DFT results

Ni$_{5}$Mn (P4/mmm, #123)
functional: DFT-r2SCAN
net magnetic moment μ: 1.19 μB per atom

GaMgAgSe$_{3}$ (Cm, #8)
functional: r2SCAN+rVV10
net magnetic moment μ: 0.00 μB per atom

MgS (F-43m), temperature: 300, grain: 20, mass of: Mg, mass: 65.4
functional: Boltzmann equation in r2SCAN, with Mg's mass set to 65.4
orientation-averaged phonon thermal conductivity at 300 K from the Boltzmann transport equation using r²SCAN and a modified mass for one element: 30.69 W/(m·K)
largest eigenvalue of κ$_{lat}$ (r2SCAN, phonon BTE, T = 300 K, one element's mass altered): 30.69 W/(m·K)
lattice thermal conductivity along the least conductive direction at 300 K (BTE, r2SCAN, one element's atomic mass modified): 30.69 W/(m·K)
κ$_{lat}$ anisotropy ratio (max/min) at 300 K from the r2SCAN phonon BTE with mass substitution on a single element: 1.00
r2SCAN BTE isotope-pure κ$_{ph}$ at T = 300 K, averaged over directions, with one element assigned a different mass: 33.99 W/(m·K)
average frequency-normalised phonon broadening at 300 K from Boltzmann transport in r2SCAN with a modified mass for one element: 1.22 %

VMnO$_{3}$-II
functional: DFT-r2SCAN
remark: the magnetic order is undecided
net magnetic moment μ: 1.20 μB per atom

CoScGe (Pnma, #62)
functional: DFT-r2SCAN
hardening of the highest Raman-active phonon for 1% linear compression: 15.1 cm⁻¹

VGaO$_{3}$ (R$\bar{3}$, #148)
functional: r2SCAN+U
ΔH$_{f}$: -2.32 eV per atom

Ga$_{3}$InO$_{6}$ (R3, #146)
functional: DFT-HSE06
calculated energy gap: 3.94 eV
expt.: In0.5Ga1.5O3 (alloy, monoclinic beta-Ga2O3 type (dominant), C2/m): band gap = 4.55 eV (film)

Mo$_{2}$VO$_{6}$ (P4$_{2}$/mnm, #136)
functional: DFT-r2SCAN
cell volume per atom: 10.6 Å3/atom

AlCo$_{3}$Mn$_{2}$ (Cmmm, #65)
functional: DFT-PBEsol
smallest principal value of the phonon-limited resistivity tensor at 300 K: 8.44 micro-ohm cm

K$_{2}$GeAs$_{2}$ (Ibam, #72)
functional: DFT-r2SCAN
calculated energy gap: 1.13 eV

zinc-blende boron monoarsenide
functional: DFT-PBEsol
mass per unit volume: 5.25 g/cm3
energy above the lowest-energy combination of other phases: 61 meV atom⁻¹
expt.: density = 5.22 g/cm³

Ga$_{2}$GeSe (I$\bar{4}$2d, #122)
functional: DFT-HSE06
cell volume per atom: 24.0 Å3/atom

Pt5Cu2Sn (P4/mmm)
functional: DFT-r2SCAN
mass per unit volume: 17.07 g/cm3
energy above the lowest-energy combination of other phases: 48 meV atom⁻¹
cohesion energy: 5.15 eV per atom
DOS at the Fermi level: 0.86 per eV per atom

NaGeTaO5 (C2/c)
functional: DFT-r2SCAN
calculated energy gap: 4.01 eV

ZnNi$_{2}$Tb$_{2}$ (Immm, #71), (001) surface plane, NM calculation
functional: DFT-r2SCAN
specific surface energy: 1.26 J/m^2

Pt$_{2}$MgGe (Cmcm, #63)
functional: r2SCAN+rVV10
K$_{0}$: 151 GPa

Y$_{3}$Se$_{4}$ (C2/m, #12)
functional: r2SCAN+rVV10
mass per unit volume: 5.21 g/cm3
energy above the lowest-energy combination of other phases: 38 meV atom⁻¹
cohesion energy: 5.55 eV per atom
DOS at the Fermi level: 0.21 per eV per atom

Zn$_{2}$CdMgTe$_{4}$ (I$\bar{4}$, #82)
functional: DFT-r2SCAN
electronic contribution to the dielectric constant from r2SCAN: 6.91

Ba4TiSn3O12 (P4/mmm)
functional: DFT-r2SCAN
mass per unit volume: 6.91 g/cm3
energy above the lowest-energy combination of other phases: 7 meV atom⁻¹
cohesion energy: 5.53 eV per atom

In$_{2}$Y$_{4}$N (I4/mmm, #139)
functional: DFT-r2SCAN
K$_{0}$: 71 GPa

Tl$_{2}$HgO (R3m, #160)
functional: DFT-r2SCAN
mass per unit volume: 10.34 g/cm3
energy above the lowest-energy combination of other phases: 9 meV atom⁻¹
cohesion energy: 2.36 eV per atom

Ta$_{3}$Ba$_{2}$O$_{9}$ (P$\bar{3}$m1, #164)
functional: DFT-r2SCAN
rms Fermi velocity: 6.00 10⁵ m/s
plasma frequency for light polarized along a: 3.41 eV
plasma energy along the b direction: 3.41 eV
intraband plasma frequency for c-axis polarisation: 3.36 eV

CoTaB$_{2}$ (Pnma, #62), (210) surface plane, NM calculation
functional: DFT-r2SCAN
vacuum work function: 4.75 eV

copper magnesium tin sulfide (I$\bar{4}$2m, #121)
functional: DFT-HSE06
calculated minimum direct band gap: 1.48 eV
expt.: band gap = 1.6 eV